## CaMgTeSO₈ (space group #156)
DFT (r2SCAN) results
heat of formation: -1.9 eV/atom

## ordered ScSe₀.₂S₀.₈ (space group #71)
DFT (LDA) results
N(E) within ~0.2 eV of E_F: 0.568 states/eV per atom

## Ta₂ZnBr₆ (space group #12), on the lattice of Ta2CdBr6
vdW-DF-cx results
N(E) within ~0.2 eV of E_F: 0.305 states/eV per atom

## Nb₃HfSi₂Sn₂ (space group #187)
hybrid DFT (HSE06) results
N(E) within ~0.4 eV of E_F: 0.383 states/eV per atom

## ordered AgAlS₁.₅Te₀.₅ (space group #5), +0.8% uniaxial strain along [001]
DFT (r2SCAN) results
strain energy: 0.176 meV/atom
uniaxial tensile stress (negative in compression): 0.312 GPa

## ScZr3Cu4 (space group I4/mmm), I4/mmm order with 50% unlike pairs
GAM results
remark: doubtful: it includes the strain energy of another functional's geometry
energy relative to the P4/mmm ordering: 11.29 meV/atom

## Rh₃NiCu₂ (space group #99)
DFT (LDA) results
remark: doubtful: it includes the strain energy of another functional's geometry
heat of formation: 0.1 eV/atom

## ZrSnPtTe6 (space group Cm)
DFT (r2SCAN) results
calculated density: 6.820 g cm⁻³
mean nearest-neighbour distance: 2.800 angstrom
unit-cell parameter a: 15.94 angstrom
unit cell dimension b: 4.058 angstrom
unit cell dimension c: 9.264 angstrom
β (conventional cell): 108.0 degrees

## RuNiAg2Al6 (space group Amm2)
BEEF-vdW results
remark: doubtful: it includes the strain energy of another functional's geometry
heat of formation: -0.2 eV/atom

## ordered Cs₀.₅Rb₀.₅VN₂ (space group #216), -3.6% biaxial strain in the (001) plane
PET-OMat-S (machine-learned potential) results
mean atomic volume: 18 Å³ per atom

## Mg₃Pb₄S₇ (space group #166)
DFT (r2SCAN) results
calculated energy band gap: 0.3 eV

## Sc₃Hf₂N₄ (space group #166), +1% uniaxial strain along [0001]
r2SCAN+D3(BJ)-ATM results
N(E) within ~0.2 eV of E_F: 0.313 states/eV per atom
strain energy: 1.249 meV/atom
uniaxial tensile stress (negative in compression): 3.006 GPa

## NiAs-type NbS (space group P63/mmc)
PET-OMAD-S (machine-learned potential) results
incompressibility: 178 GPa

## Co3Cu7 (space group Cm)
DFT-PBEsol results
average distance from the Co site to its 12 nearest neighbors: 2.481 angstrom

## C₂H₉N₄O₄P (space group #9), at 2 GPa
rVV10 results
mean atomic volume: 8 Å³ per atom
experiment: C2H9N4O4P (Cc) at ambient pressure: volume 9.31 Å³/atom (293 K, diffraction)

## PbMgS₂ (space group #156), at 4 GPa
DFT-PBEsol results
mean atomic volume: 25 Å³ per atom

## MgHg₅S₆ (space group #155)
DFT-PBEsol results
remark: doubtful: it relaxed to a cell whose proportions differ from the given one's by over 8%
lowest Γ-point phonon frequency excluding acoustic modes (imaginary reported as negative): -41.11 cm⁻¹

## Y4AlIn3O12 (space group P-1)
evGW0@r2SCAN results
calculated direct band gap: 5.083 eV

## tetrataenite (NiFe), +2.25% shear strain between [001] and [100]
DFT-PBEsol results
N(E) within ~0.2 eV of E_F: 0.646 states/eV per atom
⟨v_F⟩: 4.507 10⁵ m/s
electron spin polarization in an energy window around E_F: -31.17 %
maximum local spin moment: 2.532 μB
strain energy: 2.501 meV/atom
shear stress σ_s: 3.294 GPa
experiment: unstrained NiFe (alloy, Fm-3m): ordered moment 2.6 μB (for Fe, neutron diffuse scattering)

## TiCrP₈ (space group #5)
DFT (r2SCAN) results
remark: doubtful
calculated energy band gap: 0.0 eV

## Sr₃FeRuO₈ (space group #160)
DFT (r2SCAN) results
remark: doubtful
N(E) within ~0.4 eV of E_F: 0.330 states/eV per atom
electron spin polarization in an energy window around E_F: 99.03 %
maximum local spin moment: 3.002 μB

## Gd₄PtHg₂Ga (space group #47), -1.5% uniaxial strain along [010]
DFT (r2SCAN) results
magnetic moment per atom: 3.7 Bohr magnetons per atom

## TiSn₂S₃Se₃ (space group #146)
HSE06+D3 results
calculated energy band gap: 0.7 eV

## CdSc₄P₄Se (space group #160)
DFT-PBEsol results
CBM effective mass: 2.45 m_0

## ordered Na₀.₅Li₀.₅NbSe₂ (space group #164)
DFT (r2SCAN) results
CBM effective mass: 0.58 m_0

## NaLiZnTe2 (space group I-4m2)
hybrid DFT (HSE06) results
calculated energy band gap: 2.1 eV

## Mn₅Co₃B₈ (space group #8)
DFT-PBEsol results
remark: doubtful: the average over energy may be far from the value at the Fermi level itself, and can even change the other way
N(E) within ~0.4 eV of E_F: 0.688 states/eV per atom

## Ta₃C (space group #63)
DFT (r2SCAN) results
power reflection coefficient at 589 nm: 55.15 %
real refractive index (193 nm): 2.341

## NiRhF₆ (space group #148)
hybrid DFT (HSE06) results
calculated energy band gap: 2.0 eV

## V₄InC₂As (space group #187)
PET-OMat-S (machine-learned potential) results
Hill shear modulus: 106.3 GPa
Young's modulus E in the Hill approximation: 261.3 GPa
elastic modulus C11: 283.9 GPa
elastic modulus C12: 88.04 GPa
elastic modulus C13: 101.7 GPa
elastic modulus C33: 296.0 GPa

## KLi₂Pb₂Cl₈ (space group #2)
DFT (r2SCAN) results
calculated density: 3.270 g cm⁻³
mean nearest-neighbour distance: 2.553 angstrom
unit-cell parameter a: 7.474 angstrom
unit cell dimension b: 7.527 angstrom
unit cell dimension c: 7.921 angstrom
average distance from the Li site to its 6 nearest neighbors: 2.943 angstrom

## Co₃Zn₂Sn (space group #164)
DFT (r2SCAN) results
mean atomic volume: 13 Å³ per atom